Simulation summary

We ran r2SCAN meta-GGA on CaPtSb in Pnma, orthorhombic and found that its V/N is 22.3 A^3/atom.

We ran r2SCAN meta-GGA on Y6C2PTe3 in C2/m, monoclinic and found that its V/N is 23.6 A^3/atom.

We ran r2SCAN meta-GGA on CrFe7 in Fm-3m, cubic and found that its V/N is 12.2 A^3/atom.

When Ti2MoB6 in P6/mmm is calculated with r2SCAN meta-GGA, the V/N is 8.5 A^3/atom.

We ran r2SCAN meta-GGA on Mg3Rh3CuZn2 in P-62m, hexagonal and found that its V/N is 14.4 A^3/atom.

We ran r2SCAN meta-GGA on Ca3Ga2N4 in C2/m, monoclinic and found that its V/N is 14.4 A^3/atom.

When Tl3Bi(PO4)2 in P-3m1, trigonal is calculated with r2SCAN meta-GGA, the V/N is 16.7 A^3/atom.

We ran r2SCAN meta-GGA on Cu2MnSb in P4/mmm and found that its V/N is 15.2 A^3/atom.

We ran r2SCAN meta-GGA on CaY2Pt in Cmcm, orthorhombic and found that its V/N is 28.7 A^3/atom.

We ran r2SCAN meta-GGA on FeRh5Pt2 in I4/mmm, tetragonal and found that its V/N is 14.0 A^3/atom.

When YPt2Ge in Cmcm is calculated with r2SCAN meta-GGA, the V/N is 18.0 A^3/atom.

We ran r2SCAN meta-GGA on MnN in P63/mmc, hexagonal and found that its V/N is 9.2 A^3/atom.

When CaMg5As4 in P-3m1, trigonal is calculated with r2SCAN meta-GGA, the V/N is 22.2 A^3/atom.

We ran r2SCAN meta-GGA on Ca2Au3Al2 in Cmcm, orthorhombic and found that its V/N is 21.3 A^3/atom.

When CsSrPuCl6 in P-31c is calculated with r2SCAN+U, the V/N is 39.5 A^3/atom.

We ran r2SCAN meta-GGA on Ba5In2Al2IrO13Cl in P63/mmc, hexagonal and found that its V/N is 15.7 A^3/atom. When Ba5In2Al2IrO13Cl (P63/mmc) is measured, the volume is 15.55 Å³/atom (diffraction).